First-principles data

* B2 CoFe, (110) surface, slab thickness = 7.9 Å: EAM (force field) E_surf 1.8 J/m²
* 1T-HfSe2: PBE+D3(BJ) lattice parameter along the a axis 3.715 angstrom, lattice parameter c 6.079 angstrom, D_calc 7.688 g/cm3, average distance from each atom to its closest neighbor 2.666 angstrom, average distance d_avg from Hf to the 6 nearest atoms 2.666 angstrom [experiment: a = 3.748, c = 6.159 Å (octahedral coordination), density = 7.46 g/cm³]
* Ga2AlAs3 (space group P3m1), (11-20) surface, slab thickness = 6.1 Å: r2SCAN (remark: doubtful: it includes the strain energy of another functional's geometry) E_surf 0.8 J/m²
* Fe2B (space group I4/mcm), neutral B-on-Fe antisite defect (B_Fe), cell size N_atoms = 24: PBEsol average outward relaxation of the first-neighbor shell around the defect -0.021 angstrom, maximum displacement of a host atom from its unrelaxed position 0.164 angstrom
* Ag3Cd (space group P63/mmc): PBEsol lattice parameter along the a axis 5.784 angstrom, lattice parameter c 4.778 angstrom, D_calc 10.46 g/cm3, average distance from each atom to its closest neighbor 2.875 angstrom, shortest nearest-neighbor distance 2.869 angstrom
* NbMoSSe3 (space group P3m1), neutral vacancy on the Nb sublattice (V_Nb), cell size N_atoms = 24: GFN1-xTB (tight binding) density of states within about 0.4 eV of the Fermi energy 0.600 states/eV per atom
* Si3N4 (space group I41/amd): r2SCAN lattice parameter along the a axis 5.467 angstrom, lattice parameter c 7.731 angstrom
* ordered Hg0.25Zn0.75S (space group P3m1), neutral Hg-on-Zn antisite defect (Hg_Zn) (site 1 of 6), cell size N_atoms = 48: HSE06@PBE calculated largest gap near EF 1.739 eV, calculated occupied-unoccupied gap 1.739 eV
* LaNiSi (space group I41md): LDA lattice parameter along the a axis 4.113 angstrom, lattice parameter c 13.63 angstrom [experiment: a = 4.18, c = 14.078 Å (powder XRD)]
* ordered Hf0.5Zr0.5GeO4 (space group I-4), Si on the Ge site (Si_Ge) (site 2 of 2), on 1 of 4 sublattice sites: HSE06@PBE calculated largest gap near EF 5.969 eV, calculated occupied-unoccupied gap 5.969 eV
* SnGe (space group R-3m): PBE lattice parameter along the a axis 4.395 angstrom, lattice parameter c 21.79 angstrom
* γ-SnF2 (space group P41212), (001) surface, 12.4 Å film: LDA electron affinity (EA) 2.5 eV
* diamond cubic Si (space group Fd-3m), neutral interstitial Li (Li_i), cell size N_atoms = 32: PBE maximum displacement of a host atom from its unrelaxed position 0.086 angstrom
* HfSiO4 (space group Cmmm): PBE volume 10 Å3/atom [experiment: HfSiO4 (I41/amd): volume = 10.73 Å³/atom (diffraction)]
* PbSnSSe (space group R3m): PET-OMAD-S (machine-learned potential) Hill shear modulus 24.59 GPa, isotropic Young's modulus in the Voigt–Reuss–Hill (VRH) scheme 63.82 GPa, elastic constant C11 85.29 GPa, elastic constant C12 29.89 GPa, elastic constant C13 43.98 GPa, elastic constant C33 67.27 GPa
* ordered Sn0.2Ge0.8S0.2Te0.8 (space group Cm): PET-OMat-S (machine-learned potential) (remark: without LO-TO splitting) highest-frequency Γ mode without LO–TO splitting 235 cm-1